Calculated properties

[TASK] RbZnP [P-6m2]: mean electron mass = 0.65 electron masses
[r2SCAN+rVV10] Ba₃SrBi₂O [No. 71] (remark: doubtful: the cell and its end members may not have kept one structure): energy of mixing from Ba4Bi2O and Sr4Bi2O in the I4/mmm structure = -15.03 meV/atom
[PBEsol] HfZrCo₂Zn [No. 44]: elastic Debye temperature = 300.2 K
[r2SCAN+SOC] Zr2Ag [Immm] (remark: doubtful: it includes the strain energy of another functional's geometry): energy of formation = -0.11 eV per atom
[HSE06] La₃RuZn₂ [No. 123], -1.6% equibiaxial strain in (001): computed band gap = 0.00 eV
[HSE06] BeCd₄Se₃Te₂ [No. 44], at a pressure of 3 GPa: computed band gap = 1.50 eV
[PBEsol] Pt₃Au₆ZnHg₂ [No. 35], +2% equibiaxial strain in (100): density of states within about 0.4 eV of the Fermi level = 0.327 states/eV per atom, energy relative to the unstrained cell = 4.031 meV/atom, mean in-plane stress, positive in tension = 1.736 GPa
[PBEsol] In₂SSe₂ [No. 8]: volume = 27.7 Å³ per atom
[r2SCAN] NbRh [P4/mmm]: lattice constant a = 2.850 Å, lattice constant c = 3.850 Å, density = 10.40 g/cm³, mean distance to the nearest neighbour = 2.787 Å, shortest distance from Rh to its first shell of neighbours = 2.787 Å, longest distance from Rh to its first shell of neighbours = 2.850 Å [observed: a = 2.842, c = 3.809 Å (diffraction)]
[HSE06] InGa₃P₂Bi₂ [No. 38]: energy of formation = -0.13 eV per atom
[HISS] Ti₄ZnInO₂ [No. 187]: density of states within about 0.2 eV of the Fermi level = 0.430 states/eV per atom
[LDA] LaRuCoAs₂ [No. 119]: volume = 17.5 Å³ per atom